Simulation summary

Within PBE, the cadmium zinc silicide CdZnSi (space group P-6m2, #187) is found to have a volume of 19.4 Å³/atom. SnGe2SiO8 (space group Pmmn) was studied in rigid-ion Morse (force field), where its volume equals 9.8 Å³/atom. the calcium tin zirconium oxide Ca<sub>2</sub>SnZrO<sub>6</sub> (space group Fm-3m, #225) (under 5 GPa pressure) was studied in PET-MAD-S 1.6+D3(BJ) (machine-learned potential), where its volume equals 13.0 Å³/atom. antiperovskite Ca<sub>3</sub>NSb (under uniaxial strain of -2% in the [110] direction) was studied in PW91, where its volume equals 22.6 Å³/atom. In the lab, unstrained Ca3NSb (Pm-3m) shows a volume of 22.87 Å³/atom (diffraction).